RbKMgSnTe₄ (P422, #89) by MACE-MPA-0 (machine-learned potential) -> V/N 38.1 A^3/atom
MnFe2Al4 (R-3m), at 20 GPa by PET-OMat-S (machine-learned potential) -> V/N 12.0 A^3/atom
chalcopyrite silver gallium disulfide, (100) biaxial strain, ε = -0.8% by PBEsol -> V/N 20.8 A^3/atom [experiment: unstrained AgGaS2 (I-42d): volume = 21.15 Å³/atom (diffraction)]
PdNi6In3Sn2 (P-3m1) by PBEsol -> V/N 14.6 A^3/atom
Ag₂Li₂TiS₄ (I4̄2m, #121), +1% strain applied along the [001] axis by PET-OMat-S (machine-learned potential) -> V/N 21.5 A^3/atom
MoInO₄ (Cmmm, #65) by BEEF-vdW -> V/N 12.5 A^3/atom
h-BN-type ZnO (P63/mmc) by PBEsol -> V/N 11.4 A^3/atom [experiment: ZnO (P63mc): volume = 11.90 Å³/atom (293 K, diffraction)]
Eu₂CuAu₃Sn₄ (C222, #21) by PET-OMat-S (machine-learned potential) -> V/N 24.9 A^3/atom